Simulation summary

With MACE-MPA-0 (machine-learned potential), we obtain for GaCr in Pm-3m, cubic (-1.6% uniaxial strain parallel to [111]) a cell volume per atom of 14.4 Å3/atom. As measured, unstrained GaCr (R-3m) has a volume of 13.78 Å³/atom (diffraction).
Calculations on Nb in Fd-3m, cubic with r2SCAN yield a cell volume per atom of 18.7 Å3/atom. In experiments on Nb (Im-3m), the volume is 18.07 Å³/atom (diffraction).
Calculations on Pb2SnSi3C6 in P1 with HSE06 yield a cell volume per atom of 13.8 Å3/atom.
With GFN1-xTB (tight binding), we obtain for Mo3NbS7Se in P3m1, trigonal (remark: doubtful: it relaxed to a cell whose proportions differ from the given one's by over 8%) a cell volume per atom of 17.6 Å3/atom.
Calculations on FeAcLiH6 in P3m1, trigonal (-1.5% uniaxial strain parallel to [0001]) with r2SCAN yield a cell volume per atom of 9.8 Å3/atom.
With PBEsol, we obtain for V4N in Pm-3m, cubic (+1% (110) biaxial strain) a cell volume per atom of 11.7 Å3/atom.
With r2SCAN, we obtain for layered perovskite MoSr2O4 in I4/mmm, tetragonal (+1% uniaxial strain parallel to [001]) a cell volume per atom of 14.2 Å3/atom.
With rVV10, we obtain for C4H8N2Se4 in C2/m a cell volume per atom of 15.3 Å3/atom.
Calculations on Ag9Al5Cd in R3 with PET-OMAD-S (machine-learned potential) yield a cell volume per atom of 18.0 Å3/atom.
With MACE-MPA-0 (machine-learned potential), we obtain for Ba4SbO6 in R-3c a cell volume per atom of 19.3 Å3/atom.
Calculations on NbCsCl3 in P63/mmc, hexagonal with PBEsol (remark: doubtful: the cells may be in different spin or electronic states, so their differences needn't come from the stated change) yield a cell volume per atom of 26.4 Å3/atom.
With r2SCAN, we obtain for Ti4CN in I-4m2 a cell volume per atom of 13.0 Å3/atom.
With rev-vdW-DF2, we obtain for Al3Ga4N4P3 in Imm2 (+1.5% uniaxial strain along [010]) a cell volume per atom of 14.9 Å3/atom.
Calculations on BiInAu2 in P4/mmm, tetragonal (-2.25% uniaxial strain parallel to [100]) with PET-MAD-S 1.6 (machine-learned potential) yield a cell volume per atom of 24.3 Å3/atom.
With r2SCAN, we obtain for TiZrPb2N4 in P4mm, tetragonal a cell volume per atom of 15.4 Å3/atom.
With HSE06, we obtain for Ir3Sc4 in R-3m, rhombohedral a cell volume per atom of 18.5 Å3/atom.
With PBEsol, we obtain for cubic Hf3N4 (-1.2% uniaxial strain parallel to [111]) a cell volume per atom of 10.5 Å3/atom. In experiments on unstrained Hf3N4 (I-43d), the volume is 10.75 Å³/atom (diffraction).
Calculations on In5Pd in P4/mmm, tetragonal (-0.75% uniaxial strain parallel to [110]) with HSE06 yield a cell volume per atom of 25.3 Å3/atom.
Calculations on Sc2GaN3 in Imm2, orthorhombic with PBEsol yield a cell volume per atom of 13.3 Å3/atom.
With PBEsol, we obtain for CrTe2 in Pnnm, orthorhombic (+0.5% (001) biaxial strain) (remark: not the ground state) a cell volume per atom of 23.3 Å3/atom.
Calculations on In2TeSe in Ima2 with PET-MAD-S 1.6 (machine-learned potential) yield a cell volume per atom of 30.9 Å3/atom.
With r2SCAN, we obtain for TiPbAs2O8 in P-3, trigonal a cell volume per atom of 13.6 Å3/atom.
Calculations on VMnFeGa in F-43m (+2.4% uniaxial strain along [111]) with PBEsol yield a cell volume per atom of 11.6 Å3/atom.
With PET-MAD-S 1.6 (machine-learned potential), we obtain for Cd2Pb3S3Te2 in R3m, rhombohedral (+3% uniaxial strain parallel to [1-100]) a cell volume per atom of 27.7 Å3/atom.